α-quartz SiO2 (P3121), B substituting for Si, 11.1% B by B3LYP => calculated widest gap in the density of states around EF 6.219 eV, calculated HOMO-LUMO energy gap ΔEHL 1.109 eV, total magnetization of the cell 1 μB, maximum spin magnetic moment on a single atom 0.314 μB; vs measured: undoped SiO2 (quartz, P3121): band gap 9.0 eV (approximate)
Ga2Al2PAs3 (P-4m2), Se substituting for P, 1 in 4 by LDA => calculated widest gap in the density of states around EF 0.929 eV, calculated HOMO-LUMO energy gap ΔEHL 0.000 eV
monoclinic CuP2 (No. 14) by PBE+D3(BJ) => calculated widest gap in the density of states around EF 0.808 eV, calculated HOMO-LUMO energy gap ΔEHL 0.808 eV; vs measured: band gap 1.51 eV (optical absorption edge at room temperature)
SrPb2Ti3O9 (P4mm), V substituting for Ti (site 1 of 3), 16.7% V by HSE (remark: doubtful) => calculated widest gap in the density of states around EF 1.522 eV
tetragonal ordered Hf0.5Zr0.5GeO4 (No. 82), neutral missing Ge atom (V_Ge) (site 1 of 2), 24-atom host supercell by HSE06@PBE => calculated widest gap in the density of states around EF 3.336 eV, calculated HOMO-LUMO energy gap ΔEHL 1.959 eV, total magnetization of the cell 4 μB, maximum spin magnetic moment on a single atom 0.428 μB
YScGaN3 (P3m1), Ge substituting for Ga (site 1 of 2), 25% Ge by GGA-PBEsol => calculated widest gap in the density of states around EF 0.479 eV, calculated HOMO-LUMO energy gap ΔEHL 0.000 eV
rhombohedral ordered MgGa0.5Al1.5O4 (No. 166), neutral missing O atom (V_O) (next to 3 Al and 1 Mg), 28-atom host supercell by GGA-PBE => calculated widest gap in the density of states around EF 2.227 eV, calculated HOMO-LUMO energy gap ΔEHL 2.227 eV
GeSi3O8 (P2/m), Bi substituting for Si (site 2 of 2), 1 in 12 by HSE => calculated widest gap in the density of states around EF 2.094 eV, calculated HOMO-LUMO energy gap ΔEHL 1.208 eV, total magnetization of the cell 1 μB, maximum spin magnetic moment on a single atom 0.159 μB
Zn3CdCl8 (R-3m) by PBEsol+D3(BJ) => calculated widest gap in the density of states around EF 3.842 eV, calculated HOMO-LUMO energy gap ΔEHL 3.842 eV
monoclinic ordered Sn0.25Ge0.25Si0.5O2 (No. 12), neutral missing Si atom (V_Si), 36-atom host supercell by GGA-PBEsol (remark: doubtful: the moment doesn't fit the electron count, so bands are partly filled on this k-mesh) => calculated widest gap in the density of states around EF 2.525 eV, calculated HOMO-LUMO energy gap ΔEHL 0.000 eV
rhombohedral ordered Hg0.5Zn0.5S (No. 160), neutral S-on-Hg antisite (S_Hg), 28-atom host supercell by HSE => calculated widest gap in the density of states around EF 1.140 eV, calculated HOMO-LUMO energy gap ΔEHL 1.140 eV, total magnetization of the cell 2 μB, maximum spin magnetic moment on a single atom 0.544 μB
tetragonal WO3 (No. 113), F replacing O (F_O) (next to 1 W), 4.17% F-doped by WC => calculated widest gap in the density of states around EF 0.425 eV, calculated HOMO-LUMO energy gap ΔEHL 0.000 eV; vs measured: undoped WO3 (phase not stated): band gap 2.8 eV (indirect, approximate)
Sb2SeTe2 (P1), neutral Te vacancy (site 2 of 4), 30-atom cell by HSE06@PBE => calculated widest gap in the density of states around EF 0.534 eV, calculated HOMO-LUMO energy gap ΔEHL 0.534 eV; vs measured: undoped Sb2SeTe2 (alloy, R-3m): band gap 0.24 eV (300 K, infrared transmission)
trigonal ordered W0.5Mo0.5S1.5Se0.5 (No. 156) by HSE (remark: doubtful: the step to a band edge, which was taken from another method's bands, may not hold here) => calculated widest gap in the density of states around EF 1.284 eV, calculated HOMO-LUMO energy gap ΔEHL 1.284 eV
rhombohedral ordered LiTa0.5Nb0.5O3 (No. 146) by GGA-PBEsol => calculated widest gap in the density of states around EF 3.407 eV, calculated HOMO-LUMO energy gap ΔEHL 3.407 eV
hexagonal ordered In0.5Ga0.5Se (No. 187) by PBE+D3(BJ) => calculated widest gap in the density of states around EF 0.481 eV, calculated HOMO-LUMO energy gap ΔEHL 0.481 eV
orthorhombic ScPb2NbO6 (No. 38) by PBE0 => calculated widest gap in the density of states around EF 4.582 eV, calculated HOMO-LUMO energy gap ΔEHL 4.582 eV; vs measured: ScPb2NbO6 (alloy, Pm-3m): band gap 3.2 eV (optical absorption edge)
SnPb4S3Te2 (Cm) by rev-vdW-DF2 => calculated widest gap in the density of states around EF 0.336 eV, calculated HOMO-LUMO energy gap ΔEHL 0.336 eV
rock-salt CsF (Fm-3m), neutral O interstitial, 32-atom cell by GGA-PBE => calculated widest gap in the density of states around EF 3.194 eV, calculated HOMO-LUMO energy gap ΔEHL 3.194 eV; vs measured: undoped CsF (Fm-3m): band gap 10.0 eV
Cs2CoNiCl6 (P-3m1) by HSE => calculated widest gap in the density of states around EF 4.170 eV, calculated HOMO-LUMO energy gap ΔEHL 4.170 eV, maximum spin magnetic moment on a single atom 2.678 μB
LiAsF6 (R-3) by HSE06@PBE => calculated widest gap in the density of states around EF 7.648 eV, calculated HOMO-LUMO energy gap ΔEHL 7.648 eV
trigonal ordered Mg0.5Zn0.5O (No. 156), with +1.5% equibiaxial strain applied parallel to (0001) by HSE06@PBE => calculated widest gap in the density of states around EF 3.695 eV, calculated HOMO-LUMO energy gap ΔEHL 3.695 eV; vs measured: Mg0.5Zn0.5O (alloy, P63mc): band gap 4.5 eV (film)
monoclinic ordered Cd0.2Hg0.4Zn0.4Te (No. 8), neutral Hg-on-Zn antisite (Hg_Zn) (site 2 of 2), 30-atom host supercell by GGA-PBEsol => calculated widest gap in the density of states around EF 0.210 eV, calculated HOMO-LUMO energy gap ΔEHL 0.210 eV
Hf3S5Te, Bi replacing Te (Bi_Te) in a sheet, substitution level 1/4 by GGA-PBE (remark: doubtful) => calculated widest gap in the density of states around EF 0.345 eV